First-principles data

Calculations on a (100) film of HfTiO4 (about 12 Å thick (on the ordered crystal's own axes), with Te for the outermost O) with PBE yield an EA of 4.6 eV.
Calculations on a film with its surfaces parallel to the (11-20) planes of magnesium zinc selenide (MgZnSe2) (roughly 8 Å in thickness, a {110} face of the cubic parent, outermost selenium substituted with oxygen) with HSE06+D3(BJ)-ATM yield an EA of 3.3 eV.
With PBE+D3(BJ), we obtain for the (010) facet of Sb4SeTe5 [C2/m] (t_film = 4.2 Å) an EA of 3.4 eV.
Measurements on the (110) surface of ZnSe (F-43m) find an electron affinity of 4.12 eV ((110) face, photoemission ionisation energy minus band gap). Calculations on the (110) facet of zinc-blende ZnSe [F-43m] (t_film = 6.0 Å) with PBEsol+D3(BJ) yield an EA of 3.7 eV.
Calculations on an ultrathin sheet of plumbous iodide [Cmce] (number of layers: 2) with LDA yield an EA of 4.2 eV.
Calculations on the (11-20) facet of CuPt-ordered Ga2PAs (t_film = 5.9 Å) with WC yield an EA of 4.9 eV.
With LDA, we obtain for an ultrathin sheet of hafnium platinum sulfide (HfPtS4) [P2/m] (number of layers: 3) (remark: doubtful: the cells may differ in a second way, such as a distortion that only some of them made, so their differences needn't come from the stated change) an EA of 5.5 eV.
Calculations on the (001) facet of yttrium orthoniobate [P2/c] (t_film = 10.5 Å) with BLYP yield an EA of 3.5 eV.
With HSE06@PBE, we obtain for the (100) facet of zirconium orthogermanate [Cmmm] (t_film = 13.1 Å) an EA of 6.2 eV.
Calculations on the (001) facet of PtSiS [P213] (t_film = 11.7 Å) with vdW-DF-cx yield an EA of 5.1 eV.
Calculations on a film with its surfaces parallel to the (110) planes of mercury(II) selenide (thickness ≈ 9 Å, S substituted for the outermost Se) with HSE06 yield an EA of 4.7 eV.
Calculations on a film with its surfaces parallel to the (11-20) planes of lithium gallium ditelluride (slab thickness of about 11 Å, surface indexed in the ordered cell) with r2SCAN yield an EA of 4.4 eV.
With TPSS, we obtain for an ultrathin sheet of gallium monoselenide an EA of 3.5 eV.
When PbS (Fm-3m) is measured, the electron affinity is 4.6 eV (300 K). With r2SCAN, we obtain for the (001) facet of rock-salt lead monosulfide (t_film = 12.0 Å) an EA of 2.9 eV.
Experimentally, SnO (P4/nmm) has an electron affinity of 3.8 eV (printed film about 4 nm thick, UPS). With optB88-vdW, we obtain for an ultrathin sheet of tin(II) oxide [Pmn21] (number of layers: 3) an EA of 3.1 eV.
As measured, TiO2 (rutile, P42/mnm) has an electron affinity of 4 eV. Calculations on the (001) facet of rutile titanium(IV) oxide [P42/mnm] (t_film = 5.9 Å) with PW91 yield an EA of 4.3 eV.